- ordered Sn$_{0.5}$Ge$_{0.5}$S (space group P1): rev-vdW-DF2 density 4.657 g/cm³, mean distance to the nearest neighbour 2.514 Å, lattice constant a 5.786 Å, lattice constant b 5.794 Å, lattice constant c 10.94 Å
- Pb$_2$OS (space group P$\bar{4}$m2): LDA (remark: without LO-TO splitting) top optical phonon 260 cm-1
- η-AuSn4 (space group Ccce), -2.25% biaxial strain in the (001) plane: PBEsol volume 24.2 Å³/atom; vs expt.: unstrained AuSn4 (Aea2): volume 24.84 Å³/atom (diffraction)
- ordered PtGe$_{0.5}$Si$_{0.5}$ (space group Pmc2$_1$), (001) biaxial strain, ε = +1%: PBE longest distance from Pt to its first shell of neighbours 3.015 Å, strain normal to the (001) plane -0.974 %
- ScGa5N6 (space group Cm): LDA hole mass (harmonic mean over directions) 1.244 m_e
- InSbTe2 (space group I4/mcm), on the lattice of InGaTe2: PBE (remark: doubtful) density of states within about 0.2 eV of the Fermi level 0.465 states/eV per atom
- Ca$_3$GeS (space group Pnma): PBEsol hole mass (harmonic mean over directions) 0.780 m_e, shear modulus (Hill average) 22.27 GPa, Young's modulus (Hill average) 57.08 GPa, energy relative to the Imma structure -61.95 meV/atom, Poisson's ratio (Hill average) 0.282
- BaSnHf2O6 (space group Pmm2): r2SCAN theoretical smallest direct gap 3.648 eV
- 3C-SiC (space group F$\bar{4}$3m): SevenNet-0+D3(BJ) (machine-learned potential) volume 10.3 Å³/atom; vs expt.: volume 10.35 Å³/atom (diffraction)
- tungsten molybdenum carbide (WMo$_6$C$_7$) (space group P$\bar{6}$m2): PBEsol volume 10.2 Å³/atom
- Pt-Cu compound PtCu$_4$ (space group R$\bar{3}$m): EAM (force field) elastic constant C44 37.25 GPa, Poisson's ratio (Hill average) 0.365, longitudinal speed of sound in a polycrystal 3.970 km/s, transverse speed of sound in a polycrystal 1.830 km/s, elastic Debye temperature 266.3 K
- manganese cobalt silicide (Mn$_3$CoSi$_4$) (space group R3): PBE lattice constant a 6.361 Å, lattice constant c 7.753 Å, density 6.163 g/cm³, mean distance to the nearest neighbour 2.282 Å, shortest distance from Co to its first shell of neighbours 2.266 Å, longest distance from Co to its first shell of neighbours 2.770 Å
- Cd2Zn3S3Se2 (space group R3m), +0.8% biaxial strain in the (0001) plane: LDA strain normal to the (0001) plane -0.596 %
- GeSSe (space group P3m1): rev-vdW-DF2 elastic constant C44 9.63 GPa
- strontium tin sulfide (SrSnS$_2$) (space group P2$_1$/c): SevenNet-0 (machine-learned potential) (remark: without LO-TO splitting) top optical phonon 231 cm-1
- TaNbW2 (space group P2/m): PBEsol volume 16.5 Å³/atom